DFT results

LDA run on Rb2NaAsF6 [Fm-3m] finished: calculated energy gap = 4.5 eV
HSE run on ordered HgSe0.25Te0.75 [R-3m] finished: calculated energy gap = 0.0 eV
r²SCAN0 run on ordered Cd0.25Hg0.75Te [I-42m], [001]–[110] shear strain: +4.5% (remark: doubtful) finished: calculated energy gap = 0.9 eV
M05 run on Ba2LaTaO6 [C2/m] finished: calculated energy gap = 6.2 eV
HSE12 run on yttrium vanadate [P4/nbm] finished: calculated energy gap = 4.3 eV [expt.: YVO4 (I41/amd): optical gap 3.7 eV (powder, 295 K, inflection point of the photoluminescence excitation edge)]
HSEsol+SOC run on Y2ZnAl3 [P3m1] finished: calculated energy gap = 0.0 eV
HSE06+D3 run on ZrSe2 [R-3m] finished: calculated energy gap = 0.9 eV [expt.: ZrSe2 (1T, P-3m1): band gap 1.1 eV]
PBEsol+D3 run on rhombohedral aluminium carbide [R-3m], -2.4% axial strain in the [11-20] direction finished: calculated energy gap = 1.0 eV [expt.: unstrained Al4C3 (R-3m): band gap 3.0 eV (approximate value)]